BiB3O6 (C2): theory against experiment

Electronic dielectric constant. Calculations give 3.45 with r²SCAN. Measurements give 2.9 (monoclinic, single crystal, along b, 300 K, polarized IR reflectivity) and 3.3 (monoclinic, single crystal, along c, 300 K, polarized IR reflectivity).

Band gap. Calculations give 5.83 eV with G0W0 with spin-orbit coupling, 5.83 eV with an optimally tuned hybrid with spin-orbit coupling, 6.30 eV with DD-RSH-CAM with spin-orbit coupling, 5.19 eV with HSE06, 6.14 eV with DD-r2SCANH with spin-orbit coupling and 4.28 eV with r2SCAN+rVV10. Experiment gives 4.55 eV (single crystal).

Static dielectric constant. Calculations give 34.1 with r2SCAN+rVV10. Measurements give 12 (α, single crystal, 298 K, component eps11, constant stress) and 13.8 (α, single crystal, 298 K, eps33 component, constant stress, impedance method).